DFT results

- GeSb<sub>2</sub>S<sub>4</sub> [I-4m2, tetragonal]: PBEsol mass density 4.695 g cm⁻³, ⟨d<sub>NN</sub>⟩ 2.678 angstrom, lattice parameter a 5.418 angstrom, c lattice constant 10.71 angstrom, mean first-shell distance at the S site 2.701 angstrom
- ordered Mg<sub>0.4</sub>Zn<sub>0.6</sub>S<sub>0.8</sub>Se<sub>0.2</sub> [R3m, rhombohedral]: PBEsol heat of formation -1.0 eV/atom
- ScGa<sub>3</sub>O<sub>6</sub> [Cm, monoclinic], biaxially strained by +2% in the (001) plane: PBEsol computed direct band gap 2.370 eV
- ordered Sn<sub>0.5</sub>Ge<sub>0.5</sub>O<sub>2</sub> [Pmn2<sub>1</sub>, orthorhombic]: HSE06@PBE computed direct band gap 2.366 eV
- wurtzite gallium phosphide: PET-MAD-S 1.6 (machine-learned potential) elastic constant C<sub>44</sub> 41.60 GPa, Hill-averaged Poisson ratio 0.239, empirical-model Hv 7.613 GPa, longitudinal sound velocity v<sub>l</sub> (polycrystalline) 5.963 km/s, transverse acoustic velocity v<sub>T</sub> in polycrystalline form 3.493 km/s, Debye temperature Θ<sub>D</sub> from the average sound velocity 423.2 K [measured: GaP (F-43m): Poisson's ratio = 0.31 (single crystal), longitudinal speed of sound = 6.3 km/s, transverse speed of sound = 3.75 km/s, Debye temperature = 444 K (from the low-temperature elastic constants, on a single crystal); GaP (zincblende, F-43m): Knoop hardness = 964 kgf/mm²]
- PbCl<sub>2</sub> (lead(II) chloride) [Fm-3m, cubic], uniaxial strain ε = -1.5% along [110]: PBE atomic volume 29 A^3/atom [measured: unstrained PbCl2 (Pnma): volume = 25.91 Å³/atom (diffraction)]
- Mn<sub>2</sub>Os<sub>2</sub>O<sub>7</sub> [Fd-3m, cubic]: PBE+U heat of formation -1.6 eV/atom
- ZrNbCN [R3m, rhombohedral], in the TiNbCN lattice: PBE N(E) within ~0.2 eV of E<sub>F</sub> 0.285 states/eV per atom, average band velocity magnitude at E<sub>F</sub> 7.610 10⁵ m/s
- Fe<sub>2</sub>CoNi [P4mm, tetragonal]: PBEsol atomic volume 11 A^3/atom
- MoReS<sub>3</sub>Se [P3m1, trigonal]: PBE+D3(BJ) atomic volume 18 A^3/atom
- Mg2CdWTe6 [Pmmn]: PBE N(E) within ~0.4 eV of E<sub>F</sub> 0.507 states/eV per atom
- MgScS2I [I-4m2]: PBEsol electron effective mass m* 0.96 m0